compound  symmetry  case  measured  functional  remark  calculated energy gap [eV]
YNi4InAl2  C2/m  -  -  hybrid DFT (HSE06)  -  0.00
Cd5S3Te2  R3m  -  CdS0.6Te0.4 (alloy): optical gap 1.54 eV (film, direct allowed transition, Tauc plot)  HISS  -  1.00
MoSn₅(100)  #140  t_film = 7.1 Å  -  HSEsol  -  0.00
Sr2MgS3  P-3m1  (10-10) surface, 14.0 Å film  -  DFT (LDA)  -  1.49
CdHg₃ZnTe₅(100)  #44  t_film = 4.5 Å  -  hybrid DFT (HSE06)  -  2.11
zinc tungsten oxide (ZnWO₄)  -  (001) slab, thickness ≈ 8 Å, indexed as {101} in the underlying tetragonal cell, S substituted for the outermost O  -  HSE12  -  2.26
RuSb  Pnma  (010) surface, 9.5 Å film  bulk RuSb (Pnma): band gap 0 eV (a metal, no gap)  hybrid DFT (HSE06)  -  0.00
Nb2V2CN3  P3m1  -  -  PBEsol+DMFT  -  0.00
Au₂Cu  -  (001) slab, thickness ≈ 11 Å, Zn substituted for the outermost Au  -  OFR2  -  0.00
Hf2PS2  C2/m  -  -  OFR2  -  0.00
ordered Mg₂In₂.₅Ga₀.₅  -  (001) slab, ~14 Å thick, indexed on the ordered crystal's axes, outermost In replaced by Al  -  hybrid DFT (HSE06)  -  0.00
ordered Zr₃Mo₀.₅W₁.₅  #38  -  -  hybrid DFT (HSE06)  -  0.00
Cs₄RuO₄(001)  #87  t_film = 8.8 Å  -  HSEsol  not the ground state  1.86
Al₂Se₂Te  #71  -  -  HISS  doubtful  0.78
Ti₂RuCoSi₂(100)  #31  t_film = 7.6 Å  -  mTASK  -  0.00
ordered Hg₀.₆Zn₀.₄Te(100)  #44  t_film = 4.5 Å  -  HSE12  -  2.61